{"formula": "Ga4 S1 Se2 Te1", "sg": "P3m1", "case": "neutral Ga antisite on the Te site (GaTe), 32-atom supercell, referenced to the pure elements", "xc": "PBE+D3(BJ)", "remark": "doubtful", "formation energy [eV]": 1.95}
{"formula": "hexagonal WSi2 (11-20) surface", "case": "10.0 Å thick film", "xc": "hybrid DFT (HSE06)", "work function [eV]": 4.67, "lab value": "WSi2 (I4/mmm): work function 4.62 eV"}
{"formula": "MgCd2ZnS2O2", "sg": "Amm2", "case": "N substituting for S (next to 2 Zn), 1 in 8", "xc": "DFT (LDA)", "remark": "doubtful: the moment doesn't fit the electron count, so bands are partly filled on this k-mesh", "net spin moment of the cell [μB]": 0.718, "largest spin moment on one atom [μB]": 0.308}
{"formula": "In3AlP2As2", "sg": "Pmm2", "case": "Si substituting for P (next to 4 In), 1 in 8", "xc": "DFT (r2SCAN)", "lattice constant a [Å]": 4.153, "lattice constant b [Å]": 8.369, "lattice constant c [Å]": 5.908, "mean distance from the doped site to its 4 nearest neighbours [Å]": 2.552, "change in volume per atom [%]": 0.472}
{"formula": "S2 Ta1", "sg": "R-3m", "case": "I-for-S substitution (IS) (site 2 of 2), on 1 of 16 sublattice sites", "xc": "PET-OMat-S (machine-learned potential)", "remark": "doubtful: it includes the strain energy of another functional's geometry", "substitution energy [eV]": 0.97}
{"formula": "Cr1 Si1 Te3", "sg": "R-3", "xc": "vdW-DF-cx", "magnetic moment [μB/atom]": 0.60, "lab value": "saturation moment per atom 0.572 μB (single crystal, 2 K, SQUID magnetometry)"}
{"formula": "Sb4S3Te3", "sg": "C2/m", "case": "(010) surface, 6.1 Å film", "xc": "PET-OMAD-S (machine-learned potential)", "surface energy [J/m2]": 0.45}
{"formula": "Mo1 N1", "sg": "P6_3/mmc", "case": "neutral O in an interstitial position (O_i), -0.8% biaxial (0001) strain, 32-atom supercell, Mo-rich conditions", "xc": "DFT (r2SCAN)", "formation energy [eV]": 3.04}
{"formula": "Al2 As1 Ga1 In1 P3", "sg": "Cm", "case": "Cd-for-Al substitution (CdAl) (next to 2 As and 2 P), on 1 of 12 sublattice sites", "xc": "DFT (LDA)", "remark": "doubtful: it includes the strain energy of another functional's geometry", "substitution energy [eV]": 1.98}
{"formula": "B2 VMn (110) surface", "case": "11.9 Å thick film", "xc": "DFT (PBEsol)", "remark": "doubtful: it includes the strain energy of another functional's geometry", "surface energy [J/m2]": 3.45}
{"formula": "Re2B", "sg": "I4/mcm", "case": "(101) surface, 8.7 Å film", "xc": "DFT (LDA)", "surface energy [J/m2]": 3.73}
{"formula": "Ga4 Ge1 Li4 Si3", "sg": "P-43m", "xc": "DFT (PBEsol)", "formation energy [eV/atom]": -0.18}
{"formula": "Pt1 S1 Te1", "sg": "P3m1", "xc": "DFT (LDA)", "remark": "doubtful: it includes the strain energy of another functional's geometry", "formation energy [eV/atom]": -0.44}
{"formula": "orthorhombic WTe2", "case": "Sb-for-Te substitution (SbTe) (site 4 of 4), with 6.25% antimony", "xc": "PBE+D3(BJ)", "density of states within about 0.4 eV of the Fermi level [states/eV per atom]": 0.291}
{"formula": "C1 Ge4 Si3", "sg": "R3m", "xc": "DFT (PBEsol)", "density of states within about 0.2 eV of the Fermi level [states/eV per atom]": 0.118}
{"formula": "Ge3 N4 O2 Si1", "sg": "P1", "xc": "HSE06@PBE", "calculated widest gap near the Fermi level [eV]": 4.805, "calculated gap between filled and empty levels [eV]": 4.805}